{"compound": "Ni2In3", "space_group": "P-3m1", "system": "ε_biax = +2% in the (0001) plane", "method": "GGA-PBE", "lattice constant a [Å]": 4.520, "lattice constant c [Å]": 5.303, "density [g/cm³]": 8.172, "mean distance to the nearest neighbour [Å]": 2.641, "shortest distance from Ni to its first shell of neighbours [Å]": 2.623, "longest distance from Ni to its first shell of neighbours [Å]": 3.000, "experiment": "unstrained Ni2In3 (P-3m1): a = 4.39 Å (experimental value quoted from a crystallographic compilation)"}
{"compound": "MnHfO3", "space_group": "R3c", "system": "+1.5% biaxial strain in the (0001) plane", "method": "GGA-PBE", "lattice constant a [Å]": 5.464, "lattice constant c [Å]": 14.25, "density [g/cm³]": 7.607, "mean distance to the nearest neighbour [Å]": 2.077, "shortest distance from Hf to its first shell of neighbours [Å]": 2.066, "longest distance from Hf to its first shell of neighbours [Å]": 2.154}
{"compound": "sodium hexafluoroindate", "space_group": "Fm-3m", "system": "10 GPa", "method": "GGA-PBEsol", "lattice constant a [Å]": 8.045, "density [g/cm³]": 3.798, "mean distance to the nearest neighbour [Å]": 2.172, "shortest distance from In to its first shell of neighbours [Å]": 2.001, "longest distance from In to its first shell of neighbours [Å]": 2.001, "change in volume [%]": -14.00}
{"compound": "Mn2PtPd", "space_group": "Pmmm", "method": "GGA-PBE", "lattice constant a [Å]": 2.824, "lattice constant b [Å]": 3.680, "lattice constant c [Å]": 5.659, "density [g/cm³]": 11.61, "mean distance to the nearest neighbour [Å]": 2.713}
{"compound": "Sr2InSbN4", "space_group": "C2/m", "system": "+0.75% biaxial strain in the (001) plane", "method": "GGA-PBE", "lattice constant a [Å]": 11.87, "lattice constant b [Å]": 3.484, "lattice constant c [Å]": 5.937, "density [g/cm³]": 6.447, "mean distance to the nearest neighbour [Å]": 2.339, "shortest distance from In to its first shell of neighbours [Å]": 2.362}
{"compound": "SnGeSi2O8", "space_group": "Cmmm", "method": "GGA-PBEsol", "lattice constant a [Å]": 6.146, "lattice constant b [Å]": 6.300, "lattice constant c [Å]": 5.754, "density [g/cm³]": 5.598, "mean distance to the nearest neighbour [Å]": 1.825, "shortest distance from O to its first shell of neighbours [Å]": 1.780}
{"compound": "Y2CuMn3Ge4", "space_group": "Pmm2", "method": "GGA-PBE", "lattice constant a [Å]": 3.978, "lattice constant b [Å]": 4.003, "lattice constant c [Å]": 10.74}
{"compound": "Na6ZnS4", "space_group": "P63mc", "method": "r²SCAN", "lattice constant a [Å]": 8.879, "lattice constant c [Å]": 6.857, "density [g/cm³]": 2.352, "mean distance to the nearest neighbour [Å]": 2.580}
{"compound": "cubic PbHfO3", "space_group": "Pm-3m", "system": "at 6 GPa", "method": "GGA-PBEsol", "lattice constant a [Å]": 4.082, "density [g/cm³]": 10.59, "mean distance to the nearest neighbour [Å]": 2.210, "shortest distance from O to its first shell of neighbours [Å]": 2.041, "longest distance from O to its first shell of neighbours [Å]": 2.041, "change in volume [%]": -3.065}
{"compound": "Mg2GeSiO6", "space_group": "Cc", "system": "under uniaxial strain of +1.2% in the [010] direction", "method": "r²SCAN", "lattice constant a [Å]": 10.24, "lattice constant b [Å]": 8.930, "lattice constant c [Å]": 5.372, "density [g/cm³]": 3.591, "mean distance to the nearest neighbour [Å]": 1.741, "shortest distance from Si to its first shell of neighbours [Å]": 1.609}
{"compound": "Ti2Au", "space_group": "I4/mmm", "system": "1.5 GPa", "method": "GGA-PBEsol", "lattice constant a [Å]": 2.985, "lattice constant c [Å]": 11.08, "density [g/cm³]": 9.841, "mean distance to the nearest neighbour [Å]": 2.793, "mean distance from the Au site to its 12 nearest neighbours [Å]": 2.873}
{"compound": "Ba2YTaF12", "space_group": "C222", "system": "+1% uniaxial strain along [010]", "method": "GGA-PBEsol", "lattice constant a [Å]": 7.701, "lattice constant b [Å]": 11.50, "lattice constant c [Å]": 5.534, "density [g/cm³]": 5.235, "mean distance to the nearest neighbour [Å]": 2.137, "shortest distance from Ba to its first shell of neighbours [Å]": 2.613}